DFT results

Cd3H4O5 (P-3m1, #164) | PBEsol+D3 | volume: 10 Å³ per atom
Mn3TeO6 (R-3, #148), -1% uniaxial strain along [11-20] | DFT-PBEsol | volume: 12 Å³ per atom [experiment: unstrained Mn3TeO6 (R-3): volume = 12.11 Å³/atom (293 K, diffraction)]
LaPbAlNbO6 (P4/nmm, #129) | MACE-MPA-0 (machine-learned potential) | volume: 13 Å³ per atom
WGe (P-6m2, #187) | DFT-PBE | volume: 16 Å³ per atom
Ge2SiN4 (Imma), -1% biaxial strain in the (001) plane | SevenNet-0+D3(BJ) (machine-learned potential) | volume: 9 Å³ per atom
HfZrN2 (C2/m, #12), +0.8% biaxial strain in the (010) plane | MACE-MPA-0 (machine-learned potential) | volume: 12 Å³ per atom
Ca3BaO (Pm-3m, #221) | DFT-r2SCAN | volume: 31 Å³ per atom
LaY4N5 (R-3m, #166), +2% biaxial strain in the (0001) plane | DFT-PBE | volume: 16 Å³ per atom
CeZr3O8 (Amm2, #38) | DFT-PBEsol | volume: 12 Å³ per atom
Ba3CoSb2O9 (P63/mmc) | PBE+U | volume: 15 Å³ per atom [experiment: volume = 14.29 Å³/atom (diffraction)]
YLuIn2O6 (I-42m) | MACE-MPA-0+D3(BJ) (machine-learned potential) | volume: 13 Å³ per atom
MgTiSc2 (Pmm2, #25), at 8 GPa | PET-OMat-S (machine-learned potential) | volume: 20 Å³ per atom
Li2SbNbO6 (R-3, #148), +0.75% uniaxial strain along [0001] | DFT-PBEsol | volume: 11 Å³ per atom
Ge2Si5 (Cm), at 1 GPa | DFT-PBEsol | volume: 21 Å³ per atom
MgAg2Cd (Fm-3m, #225) | DFT-r2SCAN | volume: 18 Å³ per atom [experiment: volume = 18.29 Å³/atom (diffraction)]
Pd2Te2SeS (P3m1, #156), P3m1 order with 38% unlike pairs | DFT (LDA) | volume: 20 Å³ per atom
Si3C2 (Cm, #8), -1.6% uniaxial strain along [010] | DFT-PBE | volume: 12 Å³ per atom
ZnTe (F-43m), -0.75% biaxial strain in the (001) plane | DFT-PBE | volume: 29 Å³ per atom [experiment: unstrained ZnTe (F-43m): volume = 28.22 Å³/atom (diffraction)]
W3MoO12 (P4, #75), -0.5% biaxial strain in the (001) plane | PET-OMAD-S (machine-learned potential) | volume: 14 Å³ per atom
Ga2PSb (P3m1, #156), +2% biaxial strain in the (0001) plane | DFT-PBE | volume: 26 Å³ per atom
Ce2GaSb4As (I4mm, #107), -3.6% biaxial strain in the (001) plane | DFT-PBEsol | volume: 23 Å³ per atom
anatase IrO2 (I41/amd, #141) | MACE-MPA-0 (machine-learned potential) | volume: 13 Å³ per atom [experiment: IrO2 (P42/mnm): volume = 10.68 Å³/atom (diffraction)]
Mg5ZnSe6 (C2/m) | DFT (LDA) | volume: 20 Å³ per atom
NaLi3H4 (Pmmm), +1.5% biaxial strain in the (100) plane | SevenNet-0+D3(BJ) (machine-learned potential) | volume: 9 Å³ per atom
vacancy-ordered double perovskite Rb2SnBr6 (Fm-3m, #225), at 2 GPa | SevenNet-0+D3(BJ) (machine-learned potential) | volume: 30 Å³ per atom
InGaN2 (P3m1, #156), -1% biaxial strain in the (0001) plane | DFT-PBEsol | volume: 13 Å³ per atom
cubic PbTiO3 (Pm-3m, #221) | DFT-r2SCAN | volume: 12 Å³ per atom [experiment: PbTiO3 (P4mm): volume = 12.62 Å³/atom (298 K, diffraction)]
double perovskite Ba2ScNbO6 | DFT-PBEsol | volume: 14 Å³ per atom
Sn2CSiO8 (C2, #5), +1% biaxial strain in the (100) plane | PET-OMat-S (machine-learned potential) | volume: 14 Å³ per atom
C5Si7 (P3m1, #156), at 4.5 GPa | PET-OMAD-S (machine-learned potential) | volume: 11 Å³ per atom
NbZrSi2O8 (I-4m2, #119), +2.4% uniaxial strain along [001] | DFT-PBEsol | volume: 11 Å³ per atom
LiCuTi4S8 (F-43m), +2% uniaxial strain along [111] | DFT-r2SCAN | volume: 18 Å³ per atom